MACE-MPA-0 (machine-learned potential) predicts that SnGe7Si4 [Cm] has a formation enthalpy of 0.0 eV/atom.

LAK gives Ge3SnTi2O9 [P4/mmm] (remark: doubtful: it includes the strain energy of another functional's geometry) a formation enthalpy of -1.8 eV/atom.

PBEsol gives phenacite-type Ge3N4 a mean atomic volume of 12 Å3/atom.

r2SCAN predicts that HfV2O6 [C222] (-3% biaxial strain in the (100) plane) has a computed Eg of 0.0 eV.

Measurements on NbN (P-6m2) find a volume of 10.44 Å³/atom (diffraction). RPBE predicts that WC-type NbN [P-6m2] has a mean atomic volume of 11 Å3/atom.

PBE gives GeSi9C2 [P3m1] (+0.75% biaxial strain in the (0001) plane) a mean atomic volume of 18 Å3/atom.

PBEsol gives Mg4SnGe [P4/mmm] a lowest zone-center optical phonon frequency (negative if imaginary) of 84.37 cm-1.

LDA gives B2 MgSc [Pm-3m] (remark: without LO-TO splitting) an ω_max(Γ) of 278 cm-1.

In the lab, CuO (C2/c) shows a volume of 10.13 Å³/atom (diffraction). r2SCAN predicts that CuO [P63mc] has a mean atomic volume of 11 Å3/atom.

PET-MAD-S 1.6 (machine-learned potential) gives CsGeI2Br [Pmmm] a mean atomic volume of 39 Å3/atom.

r2SCAN predicts that InScSi2O7 [C2] has a me* of 0.55 mₑ.

r2SCAN+rVV10 gives TaVMoO8 [Cm] (+2% uniaxial strain along [001]) a hole effective mass (harmonic mean over directions) of 2.378 mₑ.

Experiment gives MgGeO3 (Pbca) an optical gap of 5.68 eV (polycrystal, 295 K, diffuse reflectance). LDA gives MgGeO3 [P4mm] a computed minimum direct band gap of 2.316 eV.

PBEsol gives SrPt2As2 [P4/nmm] (-1.6% biaxial strain in the (100) plane) a lattice parameter c of 9.812 Å, a crystallographic density Dx of 10.76 g/cc, an average nearest-neighbor distance of 2.636 Å, a shortest As nearest-neighbour distance of 2.457 Å, a maximum first-shell bond length around arsenic of 2.592 Å and an out-of-plane strain ε⊥ for the (100) orientation of 2.156 %.

PBE+D3(BJ) predicts that Ti2Pt3Se10 [P-3m1] (+1.2% biaxial strain in the (0001) plane) has a lattice parameter along the a axis of 3.720 Å, a lattice parameter c of 26.02 Å, a crystallographic density Dx of 7.833 g/cc, an average nearest-neighbor distance of 2.544 Å, a shortest Se nearest-neighbour distance of 2.510 Å and a maximum first-shell bond length around selenium of 2.604 Å.

PBEsol predicts that LiAlPtSn [F-43m] (on the lattice of LiMgPtSn) has a K0 of 93 GPa.

r2SCAN+rVV10 predicts that InGa3S4 [P3m1] has a mean atomic volume of 23 Å3/atom.

PBE gives InGaAl2O6 [R3] (-1.2% biaxial strain in the (0001) plane) (remark: doubtful) a hole effective mass (harmonic mean over directions) of 1.661 mₑ.

Experimentally, Ga2AlN3 (alloy, P63mc) has a band gap of 4.09 eV (film, photoluminescence peak). vdW-DF2 predicts that Ga2AlN3 [R3] (+1.2% biaxial strain in the (0001) plane) has a computed minimum direct band gap of 2.453 eV.

In experiments on RbI (Fm-3m), the static permittivity is 4.83 (NaCl structure, 289 K, at 1 MHz). LDA predicts that NaCl-type RbI has a low-frequency dielectric constant of 5.

PBE predicts that Mn2CoNiGe2 [P-6m2] (remark: doubtful: it includes the strain energy of another functional's geometry) has a formation enthalpy of -0.2 eV/atom.

PBEsol gives an atomically thin sheet of Ga3Sb2N an average nearest-neighbor distance of 2.079 Å, a distance between the outermost atomic planes of 0.000 Å, a lattice parameter along the a axis of 6.870 Å and a mean distance between the antimony site and the 3 closest atoms of 2.540 Å.

PBE0@PBE gives LiZnF3 [Cmcm] (at 16 GPa) a computed minimum direct band gap of 8.523 eV.

LDA gives Ba2ZrTiO6 [P4/mmm] (+2% uniaxial strain along [110]) a mean atomic volume of 13 Å3/atom.